DFT results

Q: What does DFT-HSE06 give for triclinic SrAg₂GeS₃Se in P1, No. 1?
A: The lattice parameter a is 6.251 Å, the b-axis length is 6.277 Å, the c-axis length is 6.266 Å, the crystal density is 4.838 g cm⁻³ and the average nearest-neighbor distance is 2.421 Å.

Task: estimate the WC result for tetragonal Cu-Ni-Sn compound Cu₂NiSn in P4/mmm, No. 123 (-4.5% uniaxial strain along [110]).
Answer: calculated bandgap energy 0.00 eV

Task: estimate the SevenNet-0 (machine-learned potential) result for tetragonal titanium manganese cobalt silicide TiMnCo₄Si₂ in P4/nmm, No. 129.
Answer: atomic volume 11.4 Å^3/atom

Q: What does DFT-PBEsol give for Y2NiO4 in I4/mmm?
A: The frequency of the highest optical mode at Γ in the computed cell is 786.8 cm^-1 and the largest local spin magnetic moment μ_spin is 1.140 μ_B.

Q: What does DFT-PBEsol give for tetragonal cobalt tin fluoride CoSnF₆ in I4/m, No. 87 (spins alternating (110) planes)?
A: The average nearest-neighbor distance is 1.986 Å.

Task: estimate the DFT-PBEsol result for beta-cristobalite SiO₂ in I4̄2d, No. 122.
Answer: atomic volume 15.2 Å^3/atom
Experimentally, SiO2 (P3221) has a volume of 12.56 Å³/atom (diffraction).

Q: What does DFT-HSE06 give for trigonal rubidium zinc indium chloride RbZnInCl₆ in P312, No. 149?
A: The calculated smallest valence-to-conduction band gap at the same k-point is 5.251 eV and the mh* (harmonic average over directions) is 2.277 mₑ.

Q: What does MACE-MPA-0 (machine-learned potential) give for TiPt9Cu2 in I4/mmm (I4/mmm order with 56% unlike pairs)?
A: The formation energy per atom is -0.38 eV atom⁻¹.

Task: estimate the DFT-r2SCAN result for hexagonal Hf-Rh-Ga-Al compound Hf₂Rh₂GaAl in P6̄m2, No. 187.
Answer: formation energy per atom -0.80 eV atom⁻¹

Task: estimate the DFT-HSE06 result for tetragonal Ti-Co-Al compound Ti₂Co₃Al in P4/mmm, No. 123 (remark: doubtful).
Answer: magnetization M 0.36 μB per atom

Q: What does DFT-PBEsol give for Fe5Pt4Pd in Pmmm (at 4 GPa)?
A: The atomic volume is 13.1 Å^3/atom.

Task: estimate the DFT-PBEsol result for tetragonal cadmium lead sulfide Cd₂PbS₃ in I4/mmm, No. 139.
Answer: atomic volume 21.8 Å^3/atom